Crystal  Symmetry  System  Functional  Remark  Result  measured
BiO6SbZn2  R-3  N_{O} defect, 1 in 18  DFT-PBEsol  -  substitution energy 4.25 eV  -
GaPt2Si  P21/m  -  r²SCAN+SOC  -  density of states within about 0.2 eV of the Fermi energy 0.207 states/eV per atom  -
CGe2La2Mn2(010)  C2/m  6.1 Å film  DFT-PBEsol  -  magnetic moment per atom 0.45 Bohr magnetons per atom  -
B2CCaPt2  I4/mmm  -  revTPSS  -  density of states within about 0.4 eV of the Fermi energy 0.168 states/eV per atom  -
CCr2Pd2(10-11)  R-3m  7.2 Å film  hybrid DFT (HSE06)  -  calculated VBM–CBM gap 0.00 eV  -
P4SY5  I4/m  -  DFT (r2SCAN)  -  a-axis lattice constant 8.936 Å; lattice parameter c 5.650 Å; calculated density 4.420 g/cm3; average distance from each atom to its closest neighbor 2.802 Å; closest atom–atom distance 2.798 Å  -
La5GeSi2  Fmmm  neutral Si vacancy, 32-atom cell, from the pure elements  MACE-MPA-0 (machine-learned potential)  -  formation enthalpy 2.28 eV  -
HgLaPd4  F-43m  -  DFT (r2SCAN)  -  calculated VBM–CBM gap 0.00 eV  -
C5HfTi4  I4/mmm  -  r²SCAN+rVV10  -  E_form -1.04 eV per atom  -
Ge3Si  P-1  neutral V_{Ge} defect (site 2 of 6), 32-atom cell, Si-rich  DFT (r2SCAN)  doubtful  formation enthalpy 2.64 eV  -
anatase TiO2  I41/amd  -  DD-r²SCANH  -  calculated largest energy gap near the Fermi level 3.962 eV; calculated gap between the highest occupied and lowest unoccupied levels 3.962 eV  band gap = 3.2 eV (anatase)
GdAu2Si2  I4/mmm  (100) surface, 4.2 Å film  hybrid DFT (HSE06)  -  work function φ 4.27 eV  -
Ni2Sn3  -  (0001) surface slab, about 11 Å thick  hybrid DFT (HSE06)  -  calculated VBM–CBM gap 0.00 eV  -
C4Nb2TaW  R3m  -  DFT-PBEsol  without LO-TO splitting  ω_max(Γ) 679 1/cm  -
Co2Rh3Ru(11-20)  P3m1  5.3 Å film  HISS  doubtful  work function φ 4.28 eV  -
Al2AuSc3  -  (110) surface slab, about 10 Å thick, with Ga for the outermost Al  DFT-PBEsol  -  average distance from each atom to its closest neighbor 2.840 Å; vertical height h between the lowest and highest atoms 7.384 Å; minimum distance d_min from a substitution site to any atom in the rest of the slab 2.884 Å  -
O5Os2P  I41/amd  -  DFT (r2SCAN)  -  a-axis lattice constant 5.426 Å; lattice parameter c 12.77 Å; calculated density 8.682 g/cm3; average distance from each atom to its closest neighbor 1.742 Å; average distance from Os to its 6 nearest neighbors 2.107 Å  -
AlScZr2  P4/mmm  Hf_{Zr} defect, 6.25% Hf  r²SCAN+SOC  -  density of states within about 0.4 eV of the Fermi energy 0.960 states/eV per atom  -
GeSe2  P3121  -  DFT-PBEsol  -  mean atomic volume 26.1 A^3/atom  -
TaTe8Zr3  R-3m  -  HSE06+D3(BJ)  -  density of states within about 0.4 eV of the Fermi energy 0.333 states/eV per atom  -
Ru2RhCoAl4  R3m  (11-20) surface, 6.2 Å film  r²SCAN-L  doubtful: it includes the strain energy of another functional's geometry  surface energy per unit area 2.24 J m⁻²  -
Mg2Cu3Si  P63/mmc  -  DFT (r2SCAN)  -  E_form -0.25 eV per atom  -
CoGe2Ti  P4/nmm  -  hybrid DFT (HSE06)  -  density of states within about 0.2 eV of the Fermi energy 0.394 states/eV per atom  -
Ag2AuVS4  I-42m  -  DFT (r2SCAN)  -  mean atomic volume 21.9 A^3/atom  -
CdO6Sr2Te(010)  C2/m  8.6 Å film  r²SCAN+D4  -  surface energy per unit area 1.29 J m⁻²  -
Cu5In(10-10)  P-62m  4.0 Å film  DFT-PBEsol  -  density of states within about 0.2 eV of the Fermi energy 0.364 states/eV per atom  -
AuInO2  R-3m  neutral Au_{i} defect, 28-atom cell, from the pure elements  vdW-DF-cx  doubtful: it includes the strain energy of another functional's geometry  formation enthalpy 2.49 eV  -
NiRh4Si2  R-3m  -  r²SCAN+rVV10  doubtful: a missing or small moment may come from starting with too little spin, or none  density of states within about 0.2 eV of the Fermi energy 0.721 states/eV per atom  -
marrite (AgAsPbS3)  -  (001) slab, 7.2 Å film  DFT (r2SCAN)  -  conduction band minimum below the vacuum level 3.67 eV  -
GeNi2Y  P63/mmc  -  MACE-MPA-0 (machine-learned potential)  -  lowest zone-center optical phonon frequency (negative if imaginary) 76.09 1/cm  -
Y2GaSi2  -  (100) film, about 8 Å thick (on the ordered crystal's own axes), with Lu for the outermost Y  HISS  -  calculated VBM–CBM gap 0.00 eV  -
CaRu2Ga5  C2/m  -  hybrid DFT (HSE06)  -  density of states within about 0.4 eV of the Fermi energy 0.335 states/eV per atom  -